Computed values

vdW-DF3-opt2 gives 2H-MoTe2 a volume of 25.2 Å³/atom. When it is measured, the volume is 24.96 Å³/atom (diffraction).

r2SCAN predicts that BaCa2Ge3O9 (space group No. 2) has a volume of 14.3 Å³/atom.